{"formula": "PdCo2La6", "case": "(11-20) slab, approximately 14 Å in thickness, {10-10}-oriented with respect to the parent hexagonal axes", "xc": "HSEsol", "workfunction [eV]": 2.69}
{"formula": "Ti3Mn5", "sg": "Im-3m", "xc": "DFT (PBEsol)", "mass density [g/cm^3]": 7.251, "average nearest-neighbor distance [Å]": 2.496, "cell length a [Å]": 5.765, "mean interatomic distance between manganese and its 8 nearest neighbouring atoms [Å]": 2.496}
{"formula": "K2NiF4-type Ca2SiO4", "sg": "I4/mmm", "case": "(001) surface, 17.4 Å film", "xc": "HISS", "ionization potential [eV]": 5.36}
{"formula": "Cd2HgSSe2", "sg": "P3m1", "case": "Sb substituting for Se (next to 1 Cd and 3 Hg), 1 in 8", "xc": "r2SCAN meta-GGA", "substitution energy [eV]": 1.51}
{"formula": "Bi3Mg4", "sg": "No. 220", "case": "neutral Mg vacancy (V(Mg)), Bi-rich case, periodic cell with 28 atoms", "xc": "HSE06 hybrid DFT", "remark": "doubtful: it includes the strain energy of another functional's geometry", "energy of formation [eV]": 0.90}
{"formula": "ordered In0.25Ga0.75N", "sg": "No. 25", "case": "P substituting for N (P(N)) (next to 2 Ga and 2 In), 1 out of 16", "xc": "B1WC", "computed largest energy gap near the Fermi level [eV]": 1.443, "computed E_LUMO − E_HOMO [eV]": 1.443, "experiment": "In0.25Ga0.75N (alloy, P63mc): band gap 2.55 eV (film, 105 nm, 295 K, optical transmission)"}
{"formula": "Cd4MgSe2Te3", "sg": "No. 8", "case": "neutral Se antisite on the Te site (Se(Te)) (next to 3 Cd and 1 Mg), 30-atom supercell, referenced to the pure elements", "xc": "HSE06 hybrid DFT", "energy of formation [eV]": -0.39}
{"formula": "Co3Sc6As2P", "sg": "No. 5", "xc": "r2SCAN+rVV10", "computed E_g [eV]": 0.00}
{"formula": "MoW3Se3Te5", "sg": "No. 8", "case": "neutral Se vacancy (V(Se)) (site 2 of 3), cell size N_atoms = 24", "xc": "HSE06 hybrid DFT", "computed largest energy gap near the Fermi level [eV]": 0.688, "computed E_LUMO − E_HOMO [eV]": 0.688}
{"formula": "MgCd2ZnSe4", "sg": "P3m1", "xc": "SevenNet-l3i5 (machine-learned potential)", "lowest Γ-point phonon frequency excluding acoustic modes (imaginary reported as negative) [cm^-1]": 30.81}
{"formula": "FeNa2Se2", "sg": "No. 72", "xc": "vdW-DF2", "remark": "not the ground state", "computed largest energy gap near the Fermi level [eV]": 0.494, "computed E_LUMO − E_HOMO [eV]": 0.494}
{"formula": "wurtzite ZnS", "sg": "No. 186", "case": "Ti substituting for Zn (Ti(Zn)), 1 out of 18", "xc": "r2SCAN meta-GGA", "net spin magnetic moment per cell [Bohr magnetons]": 2, "maximum local spin moment [Bohr magnetons]": 1.492}